Simulation summary

Ta₃In [P4/mmm] was studied in PET-OMat-S (machine-learned potential), where its K0 equals 150 GPa.
A substitutional Zn impurity at the Ga site (next to 4 As) in In₂Ga₂As₃Sb [Pmm2] (sublattice concentration 1/8) was studied in r²SCAN+SOC (remark: doubtful), where its energy of substitution equals 0.34 eV.
Cl substituting for Se (site 1 of 3) in BaYBSe4 [P21/m] (1 in 16) was studied in GGA-PBEsol, where its net μ_spin per cell equals 1 μB and its largest single-site spin moment (m_max) equals 0.210 μB.
A substitutional Y impurity at the Zr site (next to 4 Al, 4 Pd and 4 Zr) in Zr₃Pd₂Al [P4/mmm] (sublattice concentration 1/12) was studied in r²SCAN, where its energy of substitution equals 0.23 eV.
pyrite-type tin dioxide [Pa3̄] was studied in HSE12s, where its computed width of the largest electronic gap close to EF equals 3.086 eV and its computed energy of the lowest unoccupied state relative to the highest occupied state equals 3.086 eV. When SnO2 (phase not stated) is measured, the band gap is 3.6 eV (bulk, approximate).
A slab cut parallel to the (111) plane of Cs₂MnBr₆ (~12 Å thick, indexed on the ordered crystal's axes) was studied in LDA+U, where its largest single-site spin moment (m_max) equals 3.477 μB.
Within HSEsol, Mg₂ZnCd₂O₅ [Cm] is found to have a computed band gap of 2.27 eV.
Within HSE, a substitutional N impurity at the O site (site 2 of 7) in lithium hexatitanate [C2/m] (7.69% N substitution) is found to have a computed width of the largest electronic gap close to EF of 1.832 eV, a computed energy of the lowest unoccupied state relative to the highest occupied state of 1.613 eV, a net μ_spin per cell of 1 μB and a largest single-site spin moment (m_max) of 0.611 μB. Experimentally, undoped Li2Ti6O13 (C2/m) has a band gap of 3.52 eV (powder).
the V₆Ga₂C(101) surface [I4/mmm] (t_film = 8.8 Å) was studied in r²SCAN, where its specific surface energy equals 2.37 J m⁻².
Within r²SCAN, a slab cut parallel to the (100) plane of potassium manganese fluoride (≈9 Å thick, F → H substitution at the outermost F sites) is found to have a magnetic moment of 1.00 Bohr magnetons per atom.
Ga2Al3P5 [Cm] was studied in WC, where its optical absorption threshold at 10 per micron equals 2.923 eV, its 589 nm reflectivity equals 31.64 %, its n at 589 nm equals 3.571, its extinction coefficient k at 589 nm equals 0.009, its n at 193 nm equals 1.196 and its extinction coefficient k at 193 nm equals 2.754.
Ru substituting for Al in AlSb [F-43m] (1 in 16) was studied in PBEsol+SOC, where its net μ_spin per cell equals 0.998 μB, its largest single-site spin moment (m_max) equals 0.489 μB and its largest single-atom μ_orb (magnitude) equals 0.070 μB.